DFT results

* γ-cesium lead iodide: PET-OMAD-S (machine-learned potential) E_form -1.17 eV/atom [measured: formation enthalpy -1.117 eV/atom (solution calorimetry in DMSO)]
* Cd2HgSeTe2 (P3m1): r2SCAN meta-GGA E_form -0.45 eV/atom
* CdHg3S3Te3Zn2 (Cm): r2SCAN meta-GGA E_form -0.42 eV/atom
* Nb2O10TaV (Pm): DFT (PBEsol) E_form -2.56 eV/atom
* TiCuAl (P3m1): DFT (PBE) E_form -0.07 eV/atom
* Y2Sc5InN8 (Cmmm): PET-OMat-S (machine-learned potential) E_form -1.59 eV/atom
* Pb2TiSnO6 (Fm-3m): DFT (PBE) E_form -1.80 eV/atom
* molybdenum trioxide (MoO3) (P6/mmm): DFT-LDA (remark: doubtful: it includes the strain energy of another functional's geometry) E_form -2.18 eV/atom [measured: MoO3 (Pnma): formation enthalpy -744.5 kJ/mol (powder, combustion calorimetry)]
* In2MgO6Zn2 (R3m): r2SCAN+rVV10 (remark: doubtful: it includes the strain energy of another functional's geometry) E_form -1.95 eV/atom
* sinoite (disilicon dinitride oxide): DFT (PBEsol) E_form -1.73 eV/atom [measured: formation enthalpy -925 kJ/mol (sinoite, 298.15 K)]
* GeO8SnTi2 (P3): SevenNet-0 (machine-learned potential) E_form -2.28 eV/atom
* AlGa3N4 (C2/m): DFT (PBE) E_form -0.25 eV/atom
* BiO3Ti (R-3c): DFT (PBE) E_form -2.08 eV/atom
* Y8Cl7F, sheet: DFT (PBE) E_form -1.62 eV/atom
* C4TaZr3 (Pm-3m): PET-OMAD-S (machine-learned potential) E_form -0.91 eV/atom
* RuNiGaAl (P4mm): DFT (PBE) (remark: doubtful: it includes the strain energy of another functional's geometry) E_form -0.52 eV/atom